Computed values

## Nb2Mo2CN3 (P3m1), V substituting for Nb (site 2 of 2), 25% V
WC results
density of states within about 0.4 eV of the Fermi level: 0.459 states/eV per atom

## In<sub>3</sub>MnPt<sub>12</sub> (P4/mmm, #123), Mg substituting for In (Mg<sub>In</sub>) (site 1 of 2), 1 in every 6 substituted
PET-OMat-S (machine-learned potential) results
substitution energy: -0.9 eV

## FeRhCoGa (F-43m), Sn substituting for Ga, 1 in 8
DFT-PBEsol results
net spin moment of the cell: 39.14 μB
largest spin moment on one atom: 3.012 μB

## Au<sub>2</sub>Ba<sub>2</sub>Sn (Immm, #71), (010) slab, film 9.6 angstroms in thickness
DFT-PBEsol results
work function: 3.4 eV

## KLiS (P63/mmc), (11-20) surface, 6.2 Å film
DFT-PBEsol results
electron affinity: 2.1 eV

## HfZr2PtAu2Al3 (Amm2)
DFT-PBEsol results
bulk modulus: 155 GPa

## Rb2MnSe2 (#72), K substituting for Rb, 1 out of 12
DD-r²SCANH results
remark: not the ground state
computed widest gap near the Fermi level: 3.340 eV
computed gap between filled and empty levels: 3.340 eV
net spin moment of the cell: 30 μB
largest spin moment on one atom: 4.520 μB

## rhombohedral BaBiO<sub>3</sub>, Ga substituting for Bi (Ga<sub>Bi</sub>) (site 1 of 2), 1 in every 6 substituted
PET-OMat-S+D3(BJ) (machine-learned potential) results
substitution energy: -0.8 eV

## 2H-Se<sub>2</sub>W, Hf substituting for W (Hf<sub>W</sub>), 1 in every 8 substituted
rev-vdW-DF2 results
remark: doubtful: it includes the strain energy of another functional's geometry
substitution energy: -0.9 eV

## CrMoNb<sub>6</sub> (I4/mmm, #139)
vdW-DF2 results
density of states within about 0.4 eV of the Fermi level: 1.164 states/eV per atom

## M-type LuO<sub>4</sub>Ta, Ru substituting for Lu (Ru<sub>Lu</sub>), 1 in every 4 substituted
r²SCAN+rVV10 results
net spin moment of the cell: 1 μB
largest spin moment on one atom: 0.735 μB

## NbNi<sub>2</sub>Zn<sub>3</sub> (P4/mmm, #123), Al substituting for Ni (Al<sub>Ni</sub>), 1 in every 8 substituted
DFT (r2SCAN) results
substitution energy: 0.2 eV

## CoFe<sub>6</sub>Pd<sub>5</sub> (Immm, #71), (001) slab, film 11.2 angstroms in thickness
DFT-PBEsol results
density of states within about 0.2 eV of the Fermi level: 0.799 states/eV per atom
spin polarisation near the Fermi level: -61.03 %
largest spin moment on one atom: 3.052 μB

## MgNi<sub>2</sub>Sb<sub>2</sub>Ti (I-42d, #122), Te substituting for Sb (Te<sub>Sb</sub>), with 25% tellurium
hybrid DFT (HSE06) results
computed widest gap near the Fermi level: 0.383 eV
computed gap between filled and empty levels: 0.000 eV
measured: undoped MgNi2Sb2Ti (alloy, F-43m): band gap = 0.22 eV (thermal activation of electrical conductivity)

## YMnFeSi2 (I-4m2), (100) surface, 3.8 Å film
r²SCAN+SOC results
density of states within about 0.2 eV of the Fermi level: 0.663 states/eV per atom
largest spin moment on one atom: 3.543 μB
largest orbital moment on one atom, in size: 0.029 μB

## PdNb2Se6 (C2/m), neutral Pd-on-Se antisite (site 1 of 3), 45-atom cell, from the pure elements
TM results
remark: doubtful: it includes the strain energy of another functional's geometry
formation energy: 2.3 eV